Computed values

r2SCAN gives BaCa2SeO6 (space group R-3) (-1% biaxial strain in the (0001) plane) a static permittivity of 12.9.
TM gives cubic NiTa₃ (space group Pm3̄n) (at the lattice parameters of Ta₃Pd) a net moment of 0.00 μB/atom.
SevenNet-0 (machine-learned potential) predicts that rhombohedral BiCa₂O₆Ta (space group R3̄) has a lowest optical phonon at the zone centre (negative if imaginary) of 83.26 cm⁻¹.
r2SCAN gives tetragonal GeLi₂MgTe₄ (space group I4̄) a lowest optical phonon at the zone centre (negative if imaginary) of 45.14 cm⁻¹, a mean electronic relative permittivity of 6.072 and a long-wavelength refractive index (mean over directions) of 2.464.
HSEsol predicts that Au3Ag4 (space group Immm) (+3.6% uniaxial strain along [010], other dimensions held) has a calculated band gap of 0.00 eV.
r2SCAN predicts that tetragonal RhTi₂ (space group I4/mmm) (-1% uniaxial strain parallel to [001]) has a mean transverse strain of 0.290 %.
PBEsol gives Hf3N (space group R-3c) (remark: without LO-TO splitting) a top optical phonon of 538 cm-1.
r2SCAN gives orthorhombic NiPY₂ (space group Amm2) a density of 5.466 g/cm³, a mean distance to the nearest neighbour of 2.676 Å, a lattice constant a of 3.978 Å, a lattice constant b of 3.912 Å, a lattice constant c of 10.44 Å and a mean distance from the Y site to its 13 nearest neighbours of 3.229 Å.
GAM gives rhombohedral Ag₃K₃P₂ (space group R3̄m) (remark: doubtful) a mean electron mass of 0.35 m_e.
LDA gives hexagonal GeNiZr (space group P6₃mc) a volume of 15.3 Å³/atom.
r2SCAN predicts that rhombohedral FeInRu₂ (space group R3̄m) has a bulk modulus of 203 GPa.
r2SCAN+rVV10 predicts that tetragonal CoNi₃Sc₆Zn₂ (space group I4mm) (under biaxial strain of +1.6% in the (001) plane) has a volume of 16.5 Å³/atom.
r2SCAN gives cubic H₆NaRuY (space group F4̄3m) (under biaxial strain of -2.4% in the (111) plane) an energy relative to the unstrained cell of 5.444 meV/atom and a mean in-plane stress, positive in tension of -3.984 GPa.
r2SCAN predicts that tetragonal AgGa₂Hf (space group P4/mmm) has a resistivity from phonons at 300 K (in the basal plane) of 16.57 μΩ cm, a resistivity from phonons at 300 K (along c) of 10.95 μΩ cm, an electron-phonon coupling constant λ of 0.324 and an electrons' mean free path at 300 K of 11.24 nm.
PBEsol predicts that A15 Mo₃Sn (space group Pm3̄n) has a volume of 16.2 Å³/atom.
PBEsol predicts that hexagonal CdN₂W (space group P6₃/mmc) has a calculated band gap of 0.00 eV.
rigid-ion Morse (force field) predicts that orthorhombic O₂Sn (space group Pbca) ((001) in-plane biaxial strain of +1.5%, no out-of-plane cell relaxation) has an energy relative to the unstrained cell of 6.515 meV/atom and a mean in-plane stress, positive in tension of 6.023 GPa.
rVV10 gives NbReSe2Te2 (space group P3m1) a volume of 24.7 Å³/atom.
r2SCAN predicts that triclinic CuO₄W (space group P1̄) (remark: not the ground state) has a volume of 11.1 Å³/atom. Experiment gives CuO4W (P-1) a volume of 11.02 Å³/atom (diffraction).
r2SCAN predicts that rhombohedral GeInTe₂ (space group R3̄m) has a resistivity times mean free path, ρλ (in the basal plane) of 17.44 10⁻¹⁶ Ω m² and a resistivity times mean free path, ρλ (along c) of 15.56 10⁻¹⁶ Ω m².
HSE06 predicts that rhombohedral ordered Mg₀.₄Cd₀.₆Se (space group R3̄m) (at the lattice parameters of Mg₂Cd₃S₅) has a calculated band gap of 0.94 eV.
HSE06 predicts that orthorhombic ordered Sn₀.₅Ge₀.₄Si₀.₁ (space group Imm2) (shear strain of +1.5% between the [001] and [100] directions) has an energy relative to the unstrained cell of 0.898 meV/atom and a shear stress of 0.673 GPa.
PBEsol predicts that cubic AuHfIn (space group F4̄3m) (under biaxial strain of +2% in the (001) plane) has a volume of 22.2 Å³/atom.
OFR2 gives cubic SiV (space group P2₁3) (at the lattice parameters of WSi) a density of states within about 0.2 eV of the Fermi level of 0.539 states/eV per atom.
PBEsol predicts that tetragonal MgSe (space group I4̄m2) has a highest zone-centre vibration of the computed cell of 300.7 cm⁻¹.
HSE06 gives tetragonal Al₄As₂NSb (space group I4̄) a calculated band gap of 0.68 eV.
r2SCAN gives orthorhombic AlMn₃Sn₂ (space group Cmmm) (remark: not the ground state) a density of 6.813 g/cm³, a mean distance to the nearest neighbour of 2.835 Å, a lattice constant a of 4.129 Å, a lattice constant b of 12.50 Å, a lattice constant c of 4.055 Å and a mean distance from the Sn site to its 12 nearest neighbours of 2.936 Å.
PBEsol gives monoclinic Co₂NiP₆Si₃ (space group C2) (remark: without LO-TO splitting) a top optical phonon of 521 cm-1.
PET-OMat-S (machine-learned potential) gives cubic CsHgRbTe (space group F4̄3m) a volume of 44.7 Å³/atom.
PBEsol predicts that rhombohedral CGe₂Sn (space group R3m) (external pressure of 2 GPa) has a density of states within about 0.2 eV of the Fermi level of 0.080 states/eV per atom.
PBEsol predicts that orthorhombic As₂KMg₃PZn (space group Pmm2) (remark: without LO-TO splitting) has a top optical phonon of 326 cm-1.
B3PW91 predicts that trigonal Hg₃Pb₃S₄Se₂ (space group P3m1) has a calculated band gap of 1.21 eV.